DFT results

* Si2SnGeO8 (Cmm2), neutral O vacancy (next to 1 Ge, 1 Si and 1 Sn), 24-atom cell: HSE03 calculated maximum gap around the Fermi energy 2.895 eV, calculated HOMO-LUMO gap 2.895 eV
* ScSbO₄ (Cmmm, #65), Sn-on-Sc substitution, 1/4 substitution: PBE calculated maximum gap around the Fermi energy 1.000 eV, calculated HOMO-LUMO gap 0.000 eV
* Ga4TeSe3 (P3m1): PBE calculated maximum gap around the Fermi energy 0.466 eV, calculated HOMO-LUMO gap 0.466 eV
* zinc-blende ZnS: rSCAN calculated maximum gap around the Fermi energy 2.710 eV, calculated HOMO-LUMO gap 2.710 eV; vs observed: band gap = 3.68 eV (cubic, 298 K)
* BiSbS₃ (Cm, #8), neutral S monovacancy (next to 2 Sb), calculated in a cell of 30 atoms: HSE06 calculated maximum gap around the Fermi energy 0.525 eV, calculated HOMO-LUMO gap 0.511 eV
* Na2O (Fm-3m), neutral Na vacancy, 48-atom cell: r2SCAN calculated maximum gap around the Fermi energy 2.585 eV, calculated HOMO-LUMO gap 0.000 eV
* Li₂ZnGeO₄ (Pc, #7), N-on-O substitution (site 3 of 4), doped with 6.25% nitrogen: PBEsol calculated maximum gap around the Fermi energy 1.964 eV, calculated HOMO-LUMO gap 0.483 eV
* Rb2KAlF6 (Fm-3m): PBE0@PBE calculated maximum gap around the Fermi energy 9.740 eV, calculated HOMO-LUMO gap 9.740 eV
* ordered Zr₀.₅Ti₀.₅O₂ (I-4m2, #119), with +1.6% equibiaxial strain applied parallel to (001): PBE calculated maximum gap around the Fermi energy 2.075 eV, calculated HOMO-LUMO gap 2.075 eV; vs observed: unstrained Zr0.5Ti0.5O2 (alloy, Pbcn): band gap = 3.65 eV (diffuse reflectance at room temperature)
* MoCrS₄ (P-6m2, #187), As-on-S substitution (next to 3 Cr), doped with 25% arsenic: B3LYP calculated maximum gap around the Fermi energy 0.419 eV, calculated HOMO-LUMO gap 0.419 eV, total spin magnetic moment of the cell 1 Bohr magnetons, largest local spin magnetic moment μ_spin 1.458 Bohr magnetons
* rock-salt MgSe (Fm-3m, #225): LDA calculated maximum gap around the Fermi energy 1.800 eV, calculated HOMO-LUMO gap 1.800 eV; vs observed: MgSe (zinc blende, F-43m): band gap = 4.05 eV (300 K)
* MgBi₂TiO₆ (R3, #146), neutral Ti-on-Bi antisite (site 2 of 2), calculated in a cell of 30 atoms: HSE06 calculated maximum gap around the Fermi energy 2.211 eV, calculated HOMO-LUMO gap 1.008 eV, total spin magnetic moment of the cell 1 Bohr magnetons, largest local spin magnetic moment μ_spin 0.627 Bohr magnetons
* GaAl₆N₇ (R3m, #160): PBEsol calculated maximum gap around the Fermi energy 2.751 eV, calculated HOMO-LUMO gap 2.751 eV
* WMoSe₂Te₂ (P3m1, #156), Bi-on-Te substitution (next to 3 W), 1/8 substitution: PBE+D3(BJ) calculated maximum gap around the Fermi energy 0.305 eV, calculated HOMO-LUMO gap 0.000 eV
* ScAlO₃ (R32, #155): r²SCAN+rVV10 calculated maximum gap around the Fermi energy 4.940 eV, calculated HOMO-LUMO gap 4.940 eV
* thenardite (Na₂SO₄), Cl-on-O substitution, 1/16 substitution: r2SCAN calculated maximum gap around the Fermi energy 3.001 eV